Calculated properties

r2SCAN run on FLaMgO4Si (C2/c) finished: computed least direct gap = 5.62 eV
HSE06 run on bismuth platinate pyrochlore finished: computed least direct gap = 2.24 eV
HSEsol run on monoclinic YAM finished: computed least direct gap = 6.02 eV, density = 4.63 g/cm³, energy above competing phases = 39 meV/atom; vs measured: density 4.497 g/cm³ (ceramic, 99.5% dense, spark plasma sintered at 1800 C, Archimedes)
HSE06 run on InS (indium monosulfide) (I4/mmm) finished: computed least direct gap = 1.66 eV, computed band gap with spin-orbit coupling = 0.62 eV; vs measured: InS (Pnnm): smallest direct gap 2.45 eV (single crystal, 290 K, electroreflectance); InS (orthorhombic, Pnnm): band gap 2.07 eV (4.2 K)
HSE06 run on NaFeS2 (P-4m2) finished: computed least direct gap = 2.37 eV
r2SCAN+rVV10 run on LiBiO3 (Pnna) finished: computed least direct gap = 1.32 eV; vs measured: LiBiO3 (Pccn): band gap 1.63 eV
r2SCAN+U run on Ba2CoMoO6 (Fm-3m) finished: computed least direct gap = 2.19 eV
HSE06 run on Lu3S6Y (Fdd2) finished: computed least direct gap = 2.67 eV, computed band gap with spin-orbit coupling = 2.55 eV
HSE06 run on Li4NiSn4O12 (C2/m) finished: computed least direct gap = 3.07 eV
HSE06 run on AgF7Hf (P21) finished: computed least direct gap = 2.87 eV, computed band gap with spin-orbit coupling = 2.80 eV, density = 5.54 g/cm³, energy above competing phases = 94 meV/atom
HSE06 run on Sr2PtO3 (Ama2) finished: computed least direct gap = 3.29 eV, computed band gap with spin-orbit coupling = 2.45 eV
HSE06 run on CsI4Tl (P21/c) finished: computed least direct gap = 1.98 eV
HSEsol run on AlBeCuMgS4 (Pc) finished: computed least direct gap = 4.04 eV, density = 2.91 g/cm³, energy above competing phases = 34 meV/atom
HSE06 run on Li2C6(CO3) (P-3c1) finished: computed least direct gap = 0.13 eV
HSE06 run on AlNaPdS4Sr (I-4) finished: computed least direct gap = 2.15 eV, density = 3.61 g/cm³
HSE06 run on Al2MgOs3Ru3Si7 (P-1) finished: computed least direct gap = 0.85 eV, computed band gap with spin-orbit coupling = 0.82 eV